First-principles data

According to DFT-HSE06, LiRh2Mg (space group Fm-3m) has an atomic volume of 13.6 Å³ per atom. At the DFT-r2SCAN level, Ti₂VPd (space group P4₂/mmc) shows an atomic volume of 15.1 Å³ per atom. At the PET-OMAD-S (machine-learned potential) level, Pd2AuZn3 (space group P4/mmm) shows an atomic volume of 14.2 Å³ per atom. At the DFT-HSE06 level, Sn₇C (space group Pmm2) (uniaxial strain ∥ [001]: +0.75%) shows an atomic volume of 29.4 Å³ per atom. At the DFT-HSE06 level, B19 MoIr (uniaxial strain ∥ [001]: -2%) shows an atomic volume of 14.3 Å³ per atom. When unstrained MoIr (Pmma) is measured, the volume is 14.64 Å³/atom (diffraction). According to MS-PBEl, Ta2RuRh (space group Fm-3m) has an atomic volume of 15.8 Å³ per atom. At the BEEF-vdW level, A15 V₃Pd shows an atomic volume of 14.0 Å³ per atom. Measurements on it find a volume of 14.07 Å³/atom (diffraction). According to HISS+SOC, PdTe₅ (space group P2/m) has an atomic volume of 29.4 Å³ per atom. According to DFT-HSE06, ZnInAsSe (space group R3m) has an atomic volume of 26.1 Å³ per atom. At the MACE-MPA-0 (machine-learned potential) level, Zr2Ni2GeSi (space group P4mm) shows an atomic volume of 15.7 Å³ per atom. According to HSE06+D3(BJ), SbBr₃ (antimony(III) bromide) (space group P-1) (3 GPa) has an atomic volume of 28.6 Å³ per atom. In experiments on SbBr3 (P212121) at ambient pressure, the volume is 34.39 Å³/atom (diffraction). At the AM05+SOC level, NbCu2 (space group P6/mmm) shows an atomic volume of 13.3 Å³ per atom. At the rMS-RPBEl level, K₂AsBr₅ (space group C2) shows an atomic volume of 48.3 Å³ per atom. At the DFT-r2SCAN level, ordered Co₂NiAl₀.₅In₂.₅ (space group I4/mmm) shows an atomic volume of 14.3 Å³ per atom. According to DFT-PBEsol, Hf4Ge3C (space group Pm-3m) has an atomic volume of 17.6 Å³ per atom. At the optB86b-vdW level, GeSi₆C (space group P3m1) shows an atomic volume of 18.1 Å³ per atom. At the DFT-HSE06 level, Ru₇Al₂ (space group P-3m1) (remark: doubtful) shows an atomic volume of 13.6 Å³ per atom. According to HSE03, ScInSe₂ (space group P6₃/mmc) has an atomic volume of 25.5 Å³ per atom. At the DFT-r2SCAN level, Sc₂SbTe (space group P4/mmm) shows an atomic volume of 25.4 Å³ per atom. According to DFT-r2SCAN, PbSnSeS (space group C2/m) has an atomic volume of 27.0 Å³ per atom. According to MACE-MPA-0+D3(BJ) (machine-learned potential), InSbS4 (space group P2/m) (remark: doubtful: it relaxed to a cell whose proportions differ from the given one's by over 8%) has an atomic volume of 21.7 Å³ per atom. According to DFT (LDA), BaSrCa₂P₂O (space group I4mm) (uniaxial strain ∥ [001]: +1%) has an atomic volume of 23.4 Å³ per atom. At the OFR2 level, CaTiPt₂Al (space group I-4m2) shows an atomic volume of 19.0 Å³ per atom. According to AM05, As₂OSeS (space group P1) (remark: doubtful: the cells may differ in a second way, such as a distortion that only some of them made, so their differences needn't come from the stated change) has an atomic volume of 22.1 Å³ per atom.